Calculated properties

* Ba2AgPO6 (I4/m): PBEsol (remark: doubtful: the cell is unstable against strain in DFT) single-crystal elastic constant C11 224.8 GPa, single-crystal elastic constant C12 70.14 GPa, single-crystal elastic constant C13 93.37 GPa, single-crystal elastic constant C33 126.3 GPa, single-crystal elastic constant C44 -18.23 GPa
* monoclinic Ge<sub>2</sub>Nb<sub>2</sub>O<sub>7</sub> (C2/m): r2SCAN (remark: doubtful) average nearest-neighbor distance 1.930 Å, unit-cell parameter a 8.218 Å, b lattice parameter 6.468 Å
* trigonal Mg<sub>2</sub>HgZn<sub>3</sub>S<sub>6</sub> (P3m1): AM05 (remark: doubtful: it includes the strain energy of another functional's geometry) E<sub>form</sub> -0.8 eV per atom
* trigonal RbPtO<sub>6</sub>I (P312): PBEsol (remark: doubtful) electron effective mass 1.18 m₀
* monoclinic Ba<sub>2</sub>Sr<sub>3</sub>CaO<sub>6</sub> (C2/m): r2SCAN (remark: doubtful: the cell and its end members may not have kept one structure) ΔE<sub>mix</sub> vs. P4/mmm SrCaO<sub>2</sub> and P4/mmm BaSrO<sub>2</sub> 2.098 meV per atom
* trigonal Ti<sub>4</sub>S<sub>2</sub>Se<sub>5</sub>Te (P3m1): r2SCAN+D3(BJ) atomic volume 22 Å3/atom
* tetragonal LaLuZrGa<sub>2</sub> (I-4m2), at 2 GPa: r2SCAN unit-cell parameter a 4.428 Å, lattice constant c 12.35 Å, mass per unit volume 7.469 g/cc, average nearest-neighbor distance 2.821 Å, minimum first-shell distance around Lu 2.881 Å, maximum first-shell bond length around lutetium 3.131 Å
* rhombohedral Hg<sub>2</sub>Zn<sub>3</sub>SSe<sub>4</sub> (R3m), +3.6% biaxial strain in the (11-20) plane: r2SCAN lowest q = 0 optical phonon frequency ν<sub>opt</sub> (minus sign if imaginary) 20.46 cm⁻¹
* trigonal AsSeCl (P3m1): HLE16 orientationally averaged effective hole mass (harmonic average) 1.371 m₀
* tetragonal Cu<sub>2</sub>GaGe<sub>3</sub> (P-4m2): r2SCAN+rVV10 atomic volume 16 Å3/atom
* hexagonal MgPd<sub>2</sub>In<sub>3</sub> (P6/mmm): r2SCAN E<sub>form</sub> -0.3 eV per atom
* monoclinic Cu<sub>2</sub>Ga<sub>2</sub>SeTe<sub>3</sub> (C2), -2.4% biaxial strain in the (001) plane: r2SCAN+SOC theoretical band gap E<sub>g</sub> 0.6 eV
* tetragonal BeCdSi<sub>2</sub>As<sub>4</sub> (I-4), -2.25% uniaxial strain along [001], other dimensions held: PBEsol energy relative to the unstrained structure 3.823 meV per atom, uniaxial stress (+ tensile, − compressive) -2.596 GPa
* monoclinic Ba<sub>2</sub>LaNbO<sub>6</sub> (C2/m), +2% uniaxial strain along [010]: r2SCAN+D3(BJ) atomic volume 16 Å3/atom [expt.: unstrained Ba2LaNbO6 (C2/m): volume 16.10 Å³/atom (diffraction)]
* tetragonal Nb<sub>2</sub>VMn<sub>3</sub> (P4/mmm): PBEsol bulk modulus B<sub>0</sub> 245 GPa
* monoclinic ordered MnS<sub>0.8</sub>Se<sub>0.2</sub> (Cm): SevenNet-0 (machine-learned potential) (remark: not the ground state) bulk modulus B<sub>0</sub> 55 GPa
* monoclinic Ca<sub>2</sub>MnN<sub>2</sub> (C2/m): LDA (remark: not the ground state) atomic volume 14 Å3/atom
* LiCuGa2Se4 (I-42m): HSE06 theoretical direct gap E<sub>g</sub>,dir 1.604 eV
* IrBiS (P213): r2SCAN theoretical band gap E<sub>g</sub> 1.0 eV
* monoclinic KNO<sub>2</sub> (Cm): PBEsol E<sub>form</sub> -1.0 eV per atom [expt.: formation enthalpy -370.2 kJ/mol (monoclinic, 298 K)]
* hexagonal RbAlSi (P-6m2): PBEsol electron effective mass 0.27 m₀
* B2 FeV, -1% biaxial strain in the (001) plane: PET-OMat-S (machine-learned potential) atomic volume 12 Å3/atom [expt.: unstrained FeV (Pm-3m): volume 12.32 Å³/atom (diffraction)]
* cubic Hf<sub>3</sub>ZrO (Pm-3m): vdW-DF-C09 theoretical band gap E<sub>g</sub> 0.0 eV
* NaScMnCl6 (P312): r2SCAN (remark: doubtful) electron effective mass 2.92 m₀
* tetragonal La<sub>3</sub>O<sub>4</sub>Br (P4/mmm): PBEsol single-crystal elastic constant C33 68.10 GPa, single-crystal elastic constant C44 2.56 GPa, VRH Poisson's ratio 0.351
* 2H-TaS<sub>2</sub>, +3% biaxial strain in the (0001) plane: rVV10 atomic volume 21 Å3/atom [expt.: unstrained TaS2 (P63/mmc): volume 19.18 Å³/atom (diffraction)]
* trigonal As<sub>5</sub>AlN<sub>3</sub>P<sub>3</sub> (P3m1): PBEsol (remark: without LO-TO splitting) top zone-centre optical mode 595 cm⁻¹
* trigonal BaLaIr (P3m1): LDA+SOC average DOS within approximately ±0.2 eV of the Fermi level 0.540 states/eV per atom, Fermi velocity averaged over the Fermi surface 3.593 10⁵ m/s
* PbSi3CGe3 (Pmm2), +1.2% biaxial strain in the (100) plane: PBEsol lowest q = 0 optical phonon frequency ν<sub>opt</sub> (minus sign if imaginary) 76.67 cm⁻¹
* delta-WN (P-6m2): TPSS theoretical band gap E<sub>g</sub> 0.0 eV
* tetragonal MgNaAgSnS<sub>4</sub> (I-4): HSE06 theoretical direct gap E<sub>g</sub>,dir 2.585 eV
* monoclinic Ta<sub>2</sub>Nb<sub>2</sub>Pt (Cm), +3.6% uniaxial strain along [010]: HSE06 theoretical band gap E<sub>g</sub> 0.0 eV